Calculated properties

cuprite-type silver oxide was studied in r2SCAN meta-GGA, where its hole effective mass in the heaviest direction equals 1.13 m_e, its VB1–VB2 splitting at the VBM equals 0.00 eV, its smallest splitting between the lowest and next conduction bands near the conduction band minimum equals 2.23 eV and its minimum energy spacing between the highest and second-highest valence bands near the band edge equals 0.00 eV.
thorium nitride fluoride (ThNF) [P4/nmm, tetragonal] was studied in HSE06 hybrid DFT, where its computed Eg equals 4.04 eV. Measurements on ThNF (R-3m) find a band gap of 3.0 eV (approximate experimental value).
SrIn7 [P4/mmm, tetragonal] was studied in r2SCAN meta-GGA, where its D_calc equals 6.75 g/cc, its signed distance to the hull of all other phases (positive above) equals 81 meV atom⁻¹, its cohesive energy Ec equals 2.50 eV atom⁻¹ and its D(EF) equals 0.51 per eV per atom.
Within DFT (PBEsol), Li6PbSi2 [P-3m1] is found to have a net spin moment of 0.00 μ_B/atom.
Within r2SCAN meta-GGA, YbCu2P2 [I4/mmm, tetragonal] is found to have a formation energy from the elements of -0.70 eV atom⁻¹.
Within r2SCAN with independent particles and HSE06's gap, Hg3GeF6 [P2/m] is found to have a polarization anisotropy of the absorption onset of 2.46 eV.
Within r2SCAN meta-GGA, CaPtGe [Pnma, orthorhombic] is found to have a net spin moment of 0.00 μ_B/atom.
SrBeSi [P-6m2, hexagonal] was studied in r2SCAN meta-GGA, where its formation energy from the elements equals -0.32 eV atom⁻¹.
Na2Li4S3 [I4/mmm, tetragonal] was studied in r2SCAN+rVV10, where its computed Eg equals 4.00 eV.
Ag3Ta3O6(BO3)2 [P-62m, hexagonal] was studied in r2SCAN meta-GGA (remark: without LO-TO splitting), where its top zone-centre optical mode equals 1367 1/cm.
Within DFT (PBEsol), B2 cobalt aluminide is found to have a phonon-limited resistivity along the most conductive direction at 300 K of 3.77 μΩ cm, a ρ_max/ρ_min over crystal directions of 1.00, a phonon-limited electrical resistivity at 77 K from the Ziman formula of 0.29 μΩ cm, a temperature coefficient of the phonon-limited resistivity at 300 K of 0.42 % per K, a τ_Drude(300 K) of 79.6 fs and a DFT-PBEsol intraband plasma frequency of 4.04 eV.
Within r2SCAN meta-GGA, monoclinic lanthanum tantalate [P21/c, monoclinic] (temperature: 300) is found to have a largest principal value of the r2SCAN BTE lattice thermal conductivity tensor at 300 K of 4.05 W/mK, a directionally averaged lattice thermal conductivity κl at 300 K for a monoisotopic composition (Peierls–Boltzmann equation, r2SCAN) of 2.84 W/mK, a four-phonon contribution to the total scattering rate of heat-carrying phonons at 300 K (BTE, r2SCAN) of 9 % and a mean free path above which phonons carry half of the heat at 300 K (Boltzmann transport, r²SCAN) of 8.8 nm.
half-Heusler TiPtSn was studied in r2SCAN meta-GGA, where its net spin moment equals 0.00 μ_B/atom.
V2MoO8 [Cm, monoclinic] was studied in r2SCAN meta-GGA, where its net spin moment equals 0.00 μ_B/atom.
Within DD-r2SCANH with spin-orbit coupling, rutile-type zirconia is found to have a DD-r²SCANH direct–fundamental gap difference Eg,dir − Eg of 0.00 eV.
V3Rh [R-3m, rhombohedral] was studied in r2SCAN+rVV10, where its formation energy from the elements equals -0.10 eV atom⁻¹.